First-principles data

| formula | space group | case | functional | remark | result | measured |
|---|---|---|---|---|---|---|
| PtFeB₂ | Pmc2₁, No. 26 | - | DFT (PBE) | doubtful | average DOS within approximately ±0.4 eV of the Fermi level 0.411 states/eV per atom | - |
| ordered PbS₀.₅Se₀.₅ | P3m1, No. 156 | - | DFT (PBE) | - | conduction-band effective mass 0.20 m0 | - |
| monoclinic YHO₂ | - | - | MACE-MPA-0 (machine-learned potential) | - | E_f -2.8 eV/atom | - |
| ordered Hf₀.₅Ti₀.₅C | P6̄m2, No. 187 | - | MACE-MPA-0 (machine-learned potential) | doubtful: it relaxed to a cell whose proportions differ from the given one's by over 8% | E_f -0.8 eV/atom | - |
| La₂Y₂SbBi₃ | P4/mmm, No. 123 | (1+1) SL | PET-OMAD-S+D3(BJ) (machine-learned potential) | - | Hill shear modulus 18.73 GPa; Hill-averaged Young's modulus 50.00 GPa; highest Γ-point phonon frequency of the simulation cell 148.5 cm⁻¹ | - |
| PtSe2 | - | sheet, two layers, parallel, Se over a deeper Se | WC | - | electron affinity (EA) 4.6 eV | - |
| W (tungsten) | Im3̄m, No. 229 | - | DFT (PBEsol) | - | average volume per atom 16 Å³ per atom | volume 15.85 Å³/atom (diffraction) |
| GaS (gallium(II) sulfide) | - | ultrathin sheet, 2L, θ = 180°, S atop Ga | PBE+D4 | - | electron affinity (EA) 3.9 eV | - |
| CsSnIClBr | Pmmm | 1 + 1 superlattice | DFT (PBEsol) | - | average volume per atom 40 Å³ per atom | - |
| Ga₃Al₃P₄As₂ | Cm, No. 8 | (1+1) SL | PBEsol+D3 | - | conduction-band effective mass 0.28 m0 | - |
| SnSSe | - | ultrathin sheet, bilayer, 0° twist, Se atop S | rev-vdW-DF2 | - | interlayer binding energy of the bilayer 0.161 J/m2 | - |
| ordered Zr₀.₅Ti₀.₅Br | - | ultrathin sheet | DFT (r2SCAN) | - | calculated band gap Eg 0.0 eV | - |